DFT results

formula & symmetry & system & experiment & theory & remark & result \\
\hline
BaN$_{2}$Zr & R$\bar{3}$m, rhombohedral & -1.6% biaxial strain in the (10-10) plane & - & DFT (r2SCAN) & - & lattice constant a 3.426 Å; lattice constant c 18.61 Å; density 6.844 g/cm³; mean distance to the nearest neighbour 2.391 Å; shortest distance from N to its first shell of neighbours 2.267 Å; longest distance from N to its first shell of neighbours 2.304 Å \\
BaMg2Si2O7 & C2/c & - & a = 7.246, b = 12.714, c = 13.748 Å (on the paper's own axes) & DFT (r2SCAN) & - & lattice constant a 7.245 Å; lattice constant b 12.69 Å; lattice constant c 13.76 Å; density 3.721 g/cm³; mean distance to the nearest neighbour 1.771 Å; β of the conventional cell 90.21 ° \\
C$_{6}$H$_{4}$N$_{2}$Se & P2$_{1}$/c, monoclinic & at 6 GPa & - & r²SCAN+D3(BJ) & - & lattice constant a 7.200 Å; lattice constant b 6.757 Å; lattice constant c 10.67 Å; density 2.474 g/cm³; mean distance to the nearest neighbour 1.191 Å; shortest distance from C to its first shell of neighbours 1.075 Å \\
Cr$_{2}$Ge$_{2}$Th & I4/mmm, tetragonal & at 5 GPa & Cr2Ge2Th (ThCr2Si2 type, I4/mmm) at ambient pressure: a = 4.11, c = 10.83 Å & DFT (PBEsol) & - & lattice constant a 4.038 Å; lattice constant c 10.49 Å; density 9.340 g/cm³; mean distance to the nearest neighbour 2.576 Å; shortest distance from Cr to its first shell of neighbours 2.440 Å; longest distance from Cr to its first shell of neighbours 2.440 Å \\
Hf4PtPd & P4/mmm & -1.5% biaxial strain in the (001) plane & - & DFT (r2SCAN) & - & lattice constant a 3.234 Å; lattice constant c 10.91 Å; density 14.77 g/cm³; mean distance to the nearest neighbour 2.861 Å; shortest distance from Hf to its first shell of neighbours 2.851 Å; longest distance from Hf to its first shell of neighbours 3.755 Å \\
CoIr$_{9}$Ru$_{2}$ & P4/mmm, tetragonal & - & - & DFT (PBEsol) & - & lattice constant a 3.795 Å; lattice constant c 11.38 Å; density 20.18 g/cm³; mean distance to the nearest neighbour 2.670 Å; shortest distance from Co to its first shell of neighbours 2.666 Å; longest distance from Co to its first shell of neighbours 2.683 Å \\
NiVO4 & P2/c & -1.5% uniaxial strain along [010] & - & DFT (r2SCAN) & - & lattice constant a 4.336 Å; lattice constant b 5.293 Å; lattice constant c 4.812 Å; density 5.222 g/cm³; mean distance to the nearest neighbour 1.822 Å; shortest distance from Ni to its first shell of neighbours 1.892 Å \\
F$_{2}$H$_{2}$Si & C2/c, monoclinic & - & - & r²SCAN+D3(BJ) & doubtful & lattice constant a 8.519 Å \\
O$_{4}$UY & P4/mmm, tetragonal & +0.8% biaxial strain in the (001) plane & - & DFT (PBEsol) & - & lattice constant a 3.765 Å; lattice constant c 5.284 Å; density 8.667 g/cm³; mean distance to the nearest neighbour 2.278 Å; shortest distance from Y to its first shell of neighbours 2.334 Å; longest distance from Y to its first shell of neighbours 2.334 Å \\
Ag$_{2}$AlMgSc$_{4}$ & R$\bar{3}$m, rhombohedral & - & - & DFT (r2SCAN) & - & lattice constant a 4.885 Å; lattice constant c 24.03 Å; density 4.481 g/cm³; mean distance to the nearest neighbour 2.937 Å; shortest distance from Ag to its first shell of neighbours 2.920 Å; longest distance from Ag to its first shell of neighbours 3.543 Å \\
NV$_{2}$Zr & P4/nmm, tetragonal & - & - & DFT (r2SCAN) & - & lattice constant a 3.205 Å; lattice constant c 10.14 Å; density 6.603 g/cm³; mean distance to the nearest neighbour 2.210 Å \\
Al$_{5}$As$_{4}$In$_{2}$P$_{3}$ & R3m, rhombohedral & at 1 GPa & - & hybrid DFT (HSE06) & - & lattice constant a 4.016 Å; lattice constant c 69.08 Å; density 3.909 g/cm³; mean distance to the nearest neighbour 2.441 Å; shortest distance from Al to its first shell of neighbours 2.363 Å; longest distance from Al to its first shell of neighbours 2.456 Å \\